Crystal & Space group & System & Method & Result & experiment \\
\hline
marcasite-type RuSb2 & Pnnm & - & PET-MAD-S 1.6+D3(BJ) (machine-learned potential) & average volume per atom 21.2 A^3/atom & volume = 21.05 Å³/atom (diffraction) \\
Pt2BeAg & Fm-3m & - & r²SCAN & formation energy per atom -0.09 eV/atom & - \\
WTiV2Si4 & Pmm2 & - & GGA-PBEsol & calculated bandgap 0.00 eV & - \\
CdB2ZrO6 & R-3 & - & HSE06@PBE & calculated bandgap 5.50 eV & - \\
pre-perovskite lead titanate & I4/m & - & GGA-PBE & calculated minimum direct band gap 2.222 eV & - \\
Ge4Si5C5 & Cm & - & GGA-PBE & average volume per atom 13.9 A^3/atom & - \\
SnSi7C8 & Pm & +3% shear strain between [010] and [100] & LDA & directional harmonic mean hole mass ⟨1/mh*⟩⁻¹ 0.687 mₑ & - \\
SiSn & Imm2 & - & PBE0 & calculated minimum direct band gap 0.926 eV & - \\